Benchmark for Cu6GeWS8 (P63mc)

### Density
| source | value | notes |
|---|---|---|
| measured | 4.892 g/cm³ | catamarcaite, hexagonal, calculated from X-ray cell |
| r²SCAN | 4.91 g/cm³ | calculated |

### Volume
| source | value | notes |
|---|---|---|
| measured | 18.98 Å³/atom | diffraction |
| r²SCAN | 18.89 Å³/atom | calculated |